Calculated properties

chalcopyrite AgAlSe2 / DD-RSH-CAM / computed lowest direct band-gap energy E_dir: 2.676 eV [observed: band gap 2.5 eV]
Cd3PtAu2 [P4/mmm] / DFT (r2SCAN) (remark: without LO-TO splitting) / maximum zone-center phonon frequency (no LO-TO splitting): 152 cm-1
Cd1 O4 Zn3 [P-4m2, #115] / MACE-MPA-0 (machine-learned potential) / elastic stiffness constant C44: 46.31 GPa / Poisson's ratio (Voigt–Reuss–Hill average): 0.371 / v_L (polycrystal): 5.239 km s⁻¹ / transverse sound velocity v_t of the polycrystalline aggregate: 2.371 km s⁻¹ / Debye temperature Θ_D from the average sound velocity: 334.7 K
WNi4Ag3 [I4/mmm] / optB88-vdW (remark: doubtful: it includes the strain energy of another functional's geometry) / E_form: 0.24 eV per atom
Pd3Au3In2 [Pmmm] / PBEsol+DMFT / largest lasting magnetic moment of any d shell in the paramagnetic regime: 0.018 Bohr magnetons / largest instantaneous d-shell magnetic moment: 0.667 Bohr magnetons / quasi-particle mass in units of the bare band mass: 1.017
Mn2 N1 Ni1 Pt1 [P4/mmm, #123], P = 10 GPa / hybrid DFT (HSE06) / DOS within ~0.2 eV of E_F: 0.168 states/eV per atom / spin polarization near the Fermi level: -24.95 % / G_H: 113.4 GPa / modulus of elasticity (Hill average): 290.4 GPa / elastic stiffness constant C11: 384.7 GPa / elastic stiffness constant C12: 140.2 GPa
C4H6 [C2/m, #12], -2.25% biaxial strain in (001), no Poisson relaxation / HSE06+BSE / exciton binding energy (lowest direct state): 2.046 eV / energy of the lowest optically active exciton: 4.397 eV / real part of the complex refractive index at 589 nm with excitonic effects: 1.771
Cu2 O4 Sc1 Y1 [P-3m1, #164], (0001) biaxial strain, ε = -3.6% / DFT (PBEsol) / computed band-gap energy: 2.39 eV
C8H6BrN3O2 [P-1, #2], (001) biaxial strain, ε = -1.2% / DD-r2SCANH / computed band-gap energy: 5.34 eV
Ag2InAlSSe3 [P1] / DFT (r2SCAN) / strong-absorption onset (α = 10 μm⁻¹): 2.524 eV / optical reflectivity at a wavelength of 589 nm: 23.76 % / real part of the complex refractive index at 589 nm: 2.883 / imaginary part of the refractive index at 589 nm: 0.219 / real part of the complex refractive index at 193 nm: 2.247 / imaginary part of the refractive index at 193 nm: 1.709
Ag2SnSbSe4 [P2/m], on the lattice of Ag2SnSbTe4 / DFT (PBEsol) / DOS within ~0.2 eV of E_F: 0.279 states/eV per atom
Au2 Ni2 O6 Te1 [C2/m, #12] / DFT (r2SCAN) (remark: not the ground state) / largest local magnetic moment (spin contribution): 1.629 Bohr magnetons